Calculated properties

Task: estimate the DFT (PBEsol) result for Al2 As2 Ga1 Sb1 [I$\bar{4}$m2] (remark: doubtful).
Answer: low-frequency dielectric constant 14.3

In the lab, GeO2 (P42/mnm) shows a static permittivity of 14.5 (single crystal, in the basal plane, infrared reflectance).
Q: What does DFT (PBEsol) give for argutite (germanium oxide)?
A: The low-frequency dielectric constant is 14.1.

Q: What does DFT (PBEsol) give for spinel ZnSc$_{2}$O$_{4}$?
A: The low-frequency dielectric constant is 16.9.

Task: estimate the DFT (PBEsol) result for Mg1 S2 Se1 Te1 Zn3 [Amm2] (remark: doubtful).
Answer: low-frequency dielectric constant 9.5

In experiments on unstrained ZnSe (cubic, F-43m), the static permittivity is 9.1 (300 K).
Q: What does SOGGA give for zinc-blende ZnSe [F$\bar{4}$3m] (ε_[001] = -3%, uniaxial) (remark: doubtful)?
A: The low-frequency dielectric constant is 10.1.

Q: What does DFT (PBEsol) give for chalcopyrite MgSnP$_{2}$ (remark: doubtful)?
A: The low-frequency dielectric constant is 12.0.

Task: estimate the r2SCAN meta-GGA result for Cd3 S3 Se1 Zn1 [P3m1] (external pressure of 1 GPa) (remark: doubtful).
Answer: low-frequency dielectric constant 9.1

Q: What does r2SCAN meta-GGA give for Ba4SeS2Te [Pmmm] (+1.5% uniaxial strain along [001])?
A: The low-frequency dielectric constant is 16.7.

Task: estimate the r²SCAN+D3(BJ) result for Al2 K1 Rb1 Te4 [P2/m].
Answer: low-frequency dielectric constant 10.4

Q: What does r2SCAN meta-GGA give for Cl6 Cs2 In1 K1 [R$\bar{3}$]?
A: The low-frequency dielectric constant is 7.4.

Task: estimate the r2SCAN meta-GGA result for zinc indium telluride [P$\bar{4}$2m] (remark: doubtful).
Answer: low-frequency dielectric constant 11.9

Task: estimate the SG4 result for cubic perovskite CsYbCl3 [Pm-3m] (+2.4% uniaxial strain along [110]).
Answer: low-frequency dielectric constant 10.1

Q: What does r2SCAN meta-GGA give for Hf1 O8 Sn1 Zr2 [P$\bar{4}$2m]?
A: The low-frequency dielectric constant is 35.3.

Task: estimate the r2SCAN meta-GGA result for monoclinic Cu$_{2}$SiS$_{3}$ [Cc] (+1.5% isotropic strain within the (001) plane).
Answer: low-frequency dielectric constant 9.8

Task: estimate the r2SCAN meta-GGA result for Cd1 Mg2 Pb1 Se6 Zn2 [Cm].
Answer: low-frequency dielectric constant 10.8

Task: estimate the r²SCAN+D3(BJ) result for Hf3GeO8 [Pmmm].
Answer: low-frequency dielectric constant 25.8

Task: estimate the r2SCAN meta-GGA result for Ag1 Ba1 S1 Te2 Y1 [Cmcm].
Answer: low-frequency dielectric constant 17.3

Q: What does DFT (PBEsol) give for Be2 Cu1 Ga1 S4 [I$\bar{4}$2m]?
A: The low-frequency dielectric constant is 9.0.

Task: estimate the r2SCAN meta-GGA result for Pb1 S4 Sn2 Zn1 [Cm] (-3% isotropic strain within the (100) plane).
Answer: low-frequency dielectric constant 22.4

Q: What does DFT (PBEsol) give for CsRbCa2Sb2 [P4mm] (on the lattice of CsRbCa2Bi2)?
A: The low-frequency dielectric constant is 12.8.

Task: estimate the r2SCAN meta-GGA result for Al3 As3 Ga1 P1 [Cm] (-0.5% isotropic strain within the (010) plane).
Answer: low-frequency dielectric constant 10.6

Q: What does DFT (PBEsol) give for scandium tantalate [C2/c]?
A: The low-frequency dielectric constant is 28.5.

Task: estimate the DFT (PBEsol) result for lithium gallium sulfide [P$\bar{4}$m2].
Answer: low-frequency dielectric constant 8.0

Q: What does DFT (PBEsol) give for Ca1 Cd1 O1 S1 [P6$_{3}$mc] (at the lattice parameters of CaCdOSe)?
A: The low-frequency dielectric constant is 13.7.